Simulation summary

Compound, Symmetry, Case, Functional, Remark, Result, observed
rutile GeO2, P42/mnm, "(100) surface, 13.3 Å film", HSE06@PBE, -, calculated energy gap 3.75 eV, "bulk GeO2 (rutile, P42/mnm): band gap 4.6 eV (single crystal, spectroscopic ellipsometry)"
AlNbTiC, P-6m2, "neutral antisite Al on the C sublattice, in-plane strain: +0.5% biaxial, plane: (0001), cell size: 32 atoms, μi = μi(pure element)", PET-MAD-S 1.6 (machine-learned potential), -, formation energy E_f 6.50 eV, -
TiMnAsSb(11-20) surface, P3m1, film 5.6 angstroms in thickness, DFT (PBEsol), -, average DOS within approximately ±0.2 eV of the Fermi level 0.748 states/eV per atom; spin polarisation in the vicinity of the Fermi level 21.92 %; maximum atom-resolved spin moment 3.618 Bohr magnetons, -
SnPbSSe(11-20) surface, R3m, film 4.2 angstroms in thickness, MACE-MPA-0 (machine-learned potential), -, specific surface energy 0.11 J/m^2, -
Sb₂Se₂Te, R3m, "two-dimensional crystal, 1 ML", SevenNet-l3i5+D3(BJ) (machine-learned potential), -, cleavage energy 0.45 J/m^2, -
KCu3S2, C2/m, "(100) surface, 13.2 Å film", BLYP, -, CBM depth below vacuum 2.57 eV, -
Sn₂Cr(0001) surface, P6₂22, film 5.0 angstroms in thickness, DFT (PBEsol), -, work function Φ 4.16 eV, -
IrMn₃, -, "(0001)-oriented slab, with a thickness of about 8 Å", vdW-DF-cx, -, work function Φ 4.91 eV, -
YBiO₂Te(100) surface, I4mm, film 7.8 angstroms in thickness, DFT (PBEsol), -, CBM depth below vacuum 2.68 eV, -
SnAgSc, P31m, "Sn-site In (next to 6 Ag and 3 Sc), site fraction 1/9", r²SCAN+SOC, -, average DOS within approximately ±0.4 eV of the Fermi level 0.292 states/eV per atom, -
LiNa₂N₃O₆, Cm, -, HSE06@PBE, -, calculated largest energy gap near the Fermi level 4.099 eV; calculated occupied-unoccupied gap 4.099 eV, -
ZrHfSiGeO₈, P2, -, DFT-LDA, doubtful: it includes the strain energy of another functional's geometry, formation energy from the elements -3.08 eV atom⁻¹, -
Zn₃CdS₄, Amm2, -, PBE+U, -, calculated energy gap 2.16 eV, "Cd0.25Zn0.75S (alloy, P63mc): band gap 3.2 eV (film, optical absorption)"
Ta₃Ge₄Si₂(001) surface, C2, film 20.0 angstroms in thickness, DFT (PBEsol), -, average DOS within approximately ±0.2 eV of the Fermi level 0.547 states/eV per atom, -
VInC₂, R3m, -, DFT (PBEsol), -, elastic tensor component C13 90.98 GPa; elastic tensor component C33 248.1 GPa; elastic tensor component C44 33.65 GPa, -
BiSbSeTe2, R3m, "sheet, 1 layer", r²SCAN+D3(BJ), doubtful, CBM depth below vacuum 4.24 eV, -
L12 ZnPt₃, Pm-3m, -, DFT (PBE), -, average DOS within approximately ±0.2 eV of the Fermi level 0.890 states/eV per atom, -
W4Te5Se3, -, sheet, DFT (PBEsol), -, formation energy from the elements -0.24 eV atom⁻¹, -
Ta₂O₅ (tantalum pentoxide), Cmmm, "(010) surface, film 19.5 angstroms in thickness", DFT-LDA, -, CBM depth below vacuum 5.11 eV, Ta2O5 (phase not stated): electron affinity 3.3 eV
TiZrN₂, P4/mmm, "neutral vacant N site (next to 2 Ti and 4 Zr), 32-site supercell, all Δμ = 0 relative to the elemental phases", DFT-LDA, -, formation energy E_f 3.84 eV, -
TiNiGe2, Pmn21, "(100) surface, 7.7 Å film", DFT (PBEsol), -, work function Φ 4.37 eV, -
Ga₂Sc₂YN₅, R-3m, "neutral antisite Y on the Sc sublattice, 30-atom supercell", DFT (PBEsol), -, mean outward relaxation of the nearest neighbours around the defect 0.079 Å; displacement d_max of the most displaced host atom 0.097 Å, -
rock-salt ZrN, Fm-3m, "P substituting for N, 1 in 16", DFT (PBEsol), doubtful, substitution energy 3.32 eV, -
ZrTa4C5, C2/m, "neutral Ta vacancy (site 1 of 2), 30-atom cell", DFT (PBE), -, average DOS within approximately ±0.4 eV of the Fermi level 0.262 states/eV per atom, -
Al₅Cu₃Ni₂(110) surface, P4/mmm, film 6.2 angstroms in thickness, DFT (PBE), -, work function Φ 4.59 eV, -
WSSe, P-3m1, "two-dimensional crystal, number of layers: 3", optB88-vdW, -, calculated lowest direct band-gap energy E_dir 1.173 eV, "WSSe (alloy, P63/mmc): optical gap 1.77 eV (1 layer, micro-photoluminescence peak)"
AuSrSi₃, I4mm, "neutral vacant Si site (5-fold site), 25-atom supercell", RPBE, -, average DOS within approximately ±0.4 eV of the Fermi level 0.272 states/eV per atom, -
BaSrTi₂O₆ (BST50), P4mm, "Ti-site Fe (6-fold site), site fraction 1/6", PBE0, -, calculated occupied-unoccupied gap 0.000 eV; net spin magnetisation per cell 4 Bohr magnetons; maximum atom-resolved spin moment 3.461 Bohr magnetons, -
TiPdSi2, Pmn21, -, DFT (PBE), -, volume per atom 14.6 Å³/atom, -
ZrGe₂SiO₈(100) surface, Cmmm, film 9.3 angstroms in thickness, DFT (PBE), doubtful: it includes the strain energy of another functional's geometry, specific surface energy 0.76 J/m^2, -
Al₂GaP₃(100) surface, I-4m2, film 7.8 angstroms in thickness, r²SCAN+D3(BJ), -, CBM depth below vacuum 4.23 eV, -
CoLaSi, -, "(100)-oriented slab, with a thickness of about 8 Å, orientation given in the ordered crystal's own axes", r2SCAN meta-GGA, -, work function Φ 2.88 eV, -